Task: estimate the r²SCAN+rVV10 result for montroydite (HgO) in Pnma ([100] axis strained by +1.5%, remaining dimensions unchanged) (remark: doubtful).
Answer: hole effective mass (harmonic mean over directions) 1.238 mₑ

Q: What does TASK give for Ba2CrNbO6 in Fm-3m (uniaxial strain ε = +1.6% along [111]) (remark: not the ground state; doubtful)?
A: The hole effective mass (harmonic mean over directions) is 2.937 mₑ.

Task: estimate the LDA result for PF3 in Ama2 (at 4 GPa) (remark: doubtful).
Answer: hole effective mass (harmonic mean over directions) 5.217 mₑ

Q: What does GLLB-SC give for thoreaulite (Ta2SnO6) (under biaxial strain of -1.5% in the (010) plane)?
A: The hole effective mass (harmonic mean over directions) is 1.246 mₑ.

Task: estimate the PBEsol result for CaIn2BaCl6 in R3.
Answer: hole effective mass (harmonic mean over directions) 3.290 mₑ

Q: What does r2SCAN give for brannerite-type ZnV2O6 in C2/m (-2% uniaxial strain along [001])?
A: The hole effective mass (harmonic mean over directions) is 1.253 mₑ, the strain energy is 1.912 meV atom⁻¹ and the uniaxial stress (tension positive) is -2.434 GPa.

Task: estimate the r²SCAN+D3(BJ) result for ZrS3 in Cmcm (+1.5% uniaxial strain along [001], other dimensions held).
Answer: hole effective mass (harmonic mean over directions) 2.018 mₑ, strain energy 2.132 meV atom⁻¹ and uniaxial stress (tension positive) 2.234 GPa
When unstrained ZrS3 (P21/m) is measured, the hole mass is 0.49 m_e (along a, nano-ARPES).

Q: What does PBEsol+D3(BJ) give for C11H24Cl6In2Te2 in P-1?
A: The hole effective mass (harmonic mean over directions) is 4.600 mₑ.

Task: estimate the rev-vdW-DF2 result for MgSn2O3 in P4mm.
Answer: hole effective mass (harmonic mean over directions) 0.904 mₑ

Q: What does AK13 give for Y3ScO6 in R3 (uniaxial strain ε = +1.6% along [0001]) (remark: doubtful)?
A: The hole effective mass (harmonic mean over directions) is 2.732 mₑ.

Task: estimate the PBEsol result for Cu4MnSi2S7 in C2.
Answer: hole effective mass (harmonic mean over directions) 0.510 mₑ and largest single-site spin moment (m_max) 4.015 μB

Q: What does HSE06 give for In2O3 in Cmc21 (under biaxial strain of -1.5% in the (001) plane) (remark: doubtful)?
A: The hole effective mass (harmonic mean over directions) is 2.549 mₑ.

Q: What does PBEsol give for SrMg2Sb2O8 in R-3?
A: The hole effective mass (harmonic mean over directions) is 2.497 mₑ.

Q: What does LAK give for GeSe2 in I-42d (+1.6% biaxial strain in the (001) plane)?
A: The hole effective mass (harmonic mean over directions) is 0.560 mₑ, the strain energy is 0.746 meV atom⁻¹ and the mean biaxial stress (tension positive) is 0.318 GPa.

Task: estimate the rVV10 result for C31H19N3 in Cc (-1% biaxial strain in the (001) plane).
Answer: hole effective mass (harmonic mean over directions) 3.803 mₑ, strain energy 0.076 meV atom⁻¹ and mean biaxial stress (tension positive) -0.103 GPa

Task: estimate the vdW-DF3-opt2 result for C16H10ZnN4O2 in P-1 (3 GPa).
Answer: hole effective mass (harmonic mean over directions) 1.739 mₑ

Q: What does r²SCAN+D3(BJ) give for C10H4N2S2 in P-1 (+1% biaxial strain in the (010) plane, other dimensions held)?
A: The hole effective mass (harmonic mean over directions) is 1.941 mₑ, the strain energy is 0.222 meV atom⁻¹ and the mean biaxial stress (tension positive) is 0.277 GPa.

Task: estimate the AK13 result for ordered Mg0.25Zn0.75Se0.25Te0.75 in P3m1.
Answer: hole effective mass (harmonic mean over directions) 0.419 mₑ

Task: estimate the rMGGAC result for AgBSi4N4 in P-43m.
Answer: hole effective mass (harmonic mean over directions) 1.181 mₑ

Q: What does r²SCAN+D3(BJ)+SOC give for C12H4F4Cl2Se2 in P-1 (-1.5% uniaxial strain along [010])?
A: The hole effective mass (harmonic mean over directions) is 1.055 mₑ.

Q: What does PBEsol give for Sn2Pb2GeSTe4 in Imm2 (under biaxial strain of -0.5% in the (001) plane)?
A: The hole effective mass (harmonic mean over directions) is 0.079 mₑ, the strain energy is 0.746 meV atom⁻¹ and the mean biaxial stress (tension positive) is -0.693 GPa.

Q: What does GAM give for NaZrPO5 in C2/c (remark: doubtful)?
A: The hole effective mass (harmonic mean over directions) is 0.906 mₑ.

Q: What does PBEsol give for double perovskite Cs2NaScCl6 in Fm-3m (remark: doubtful)?
A: The hole effective mass (harmonic mean over directions) is 1.660 mₑ.

Q: What does rVV10 give for C16H2Br2F10N4 in P-1 (2 GPa) (remark: doubtful)?
A: The hole effective mass (harmonic mean over directions) is 2.820 mₑ.

Task: estimate the r²SCAN+rVV10 result for MnGeCl4 in C2/m (remark: doubtful).
Answer: hole effective mass (harmonic mean over directions) 1.469 mₑ

Q: What does vdW-DF-C09 give for LaLuO3 in P3m1 (+0.8% biaxial strain in the (11-20) plane)?
A: The hole effective mass (harmonic mean over directions) is 1.078 mₑ.

Q: What does PBEsol+U give for ordered Zn0.75Hg0.25S0.75Se0.25 in Amm2?
A: The hole effective mass (harmonic mean over directions) is 0.284 mₑ.

Q: What does r²SCAN+rVV10 give for P4SO6 in P21/c (at 2 GPa)?
A: The hole effective mass (harmonic mean over directions) is 0.738 mₑ.

Q: What does PBEsol give for WO3 in P-421m (remark: doubtful)?
A: The hole effective mass (harmonic mean over directions) is 1.670 mₑ.

Task: estimate the LDA result for CuNCO in Cm ([010] axis strained by +3.6%, remaining dimensions unchanged) (remark: doubtful).
Answer: hole effective mass (harmonic mean over directions) 3.353 mₑ

Task: estimate the r2SCAN result for AgHgSI in Pmma (under biaxial strain of +0.8% in the (001) plane) (remark: doubtful).
Answer: hole effective mass (harmonic mean over directions) 1.279 mₑ

Task: estimate the HLE17 result for wurtzite AlN in P63mc (+2.25% shear strain between [11-20] and [1-100]).
Answer: hole effective mass (harmonic mean over directions) 0.754 mₑ